DFT results

Compound  Space group  System  experiment  Method  Volume [Å³/atom]
Cu₃Sn  Pm3̄m, no. 221  -  Cu3Sn (Cmcm): volume 14.29 Å³/atom (293 K, diffraction)  r²SCAN+D3(BJ)  14
CaPbF6  Fm-3m  at 2 GPa  -  r2SCAN  19
AgLaO2  R-3m  -  -  r2SCAN  19
V2AlC MAX phase  P63/mmc  -1.5% biaxial strain in the (11-20) plane  -  TM  12
Pt₂InGa  P4/mmm, no. 123  -  -  r2SCAN  16
CsK2BiF6  R3  at 1.5 GPa  -  r2SCAN  20
LaScO₄  Cm, no. 8  -  -  r2SCAN  13
BaLaZnIn₃  P3m1, no. 156  -  -  r2SCAN  30
Cs2RbGaF6  C2/m  -  -  PBEsol  19
MgAgNiAl  F4̄3m, no. 216  -  -  HSE06  15
α-Bi₂SeO₅  -  -  volume 15.91 Å³/atom (293 K, diffraction)  SevenNet-l3i5+D3(BJ) (machine-learned potential)  16
Na₂In₄ICl₅  C2/m, no. 12  -  -  PET-OMat-S (machine-learned potential)  31